First-principles data

With PBE, we obtain for tungsten oxide (WO3) (Cmcm, No. 63) (remark: without LO-TO splitting) a top zone-centre optical mode of 967 cm^-1.

With PBE+D3, we obtain for wurtzite InSb (+2.4% strain along [1-100], no Poisson relaxation) (remark: without LO-TO splitting) a top zone-centre optical mode of 170 cm^-1. Experimentally, unstrained InSb (zinc blende, F-43m) has a highest zone-centre phonon of 180 cm⁻¹ (Raman spectroscopy).

Calculations on 1T-TaSe2 (P-3m1) (-1.5% biaxial strain in the (0001) plane) with LDA (remark: without LO-TO splitting) yield a top zone-centre optical mode of 275 cm^-1.

Calculations on Ti3Bi (P63/mmc) with SevenNet-l3i5 (machine-learned potential) (remark: without LO-TO splitting) yield a top zone-centre optical mode of 222 cm^-1.

Calculations on Ba2NbSnO6 (P4/mmm) with MACE-MPA-0 (machine-learned potential) (remark: without LO-TO splitting) yield a top zone-centre optical mode of 497 cm^-1.

With PBE, we obtain for fluorite MgF2 (Fm-3m) (remark: without LO-TO splitting) a top zone-centre optical mode of 378 cm^-1. Experimentally, MgF2 (rutile, P42/mnm) has a highest zone-centre phonon of 511.2 cm⁻¹ (single crystal, 300 K, Raman spectroscopy).

With r2SCAN, we obtain for aluminum antimonide (AlSb) (F-43m, No. 216) ((001) plane strained biaxially by -1.2%) (remark: without LO-TO splitting) a top zone-centre optical mode of 322 cm^-1. As measured, unstrained AlSb (F-43m) has a highest zone-centre phonon of 319 cm⁻¹ (infrared reststrahlen reflectivity).

Calculations on In2AsBi (P-4m2) with LDA (remark: without LO-TO splitting) yield a top zone-centre optical mode of 154 cm^-1.

With rVV10, we obtain for cadmium lead oxide (CdPbO2) (P4mm, No. 99) (remark: without LO-TO splitting) a top zone-centre optical mode of 487 cm^-1.

Calculations on zinc-blende AgBr ((001) plane strained biaxially by +0.5%) with PBE (remark: without LO-TO splitting) yield a top zone-centre optical mode of 97 cm^-1. In experiments on unstrained AgBr (Fm-3m), the highest zone-centre phonon is 79 cm⁻¹ (290 K, far-infrared reflection).

Calculations on Sm-type Li (+2% strain along [0001], no Poisson relaxation) with PBEsol (remark: without LO-TO splitting) yield a top zone-centre optical mode of 264 cm^-1.

Calculations on CsCl-type RbI (Pm-3m, No. 221) (+2% (001) biaxial strain, out-of-plane dimension fixed) with PBE (remark: without LO-TO splitting) yield a top zone-centre optical mode of 41 cm^-1. When RbI (Fm-3m) is measured, the highest zone-centre phonon is 76 cm⁻¹ (film, far-infrared transmission).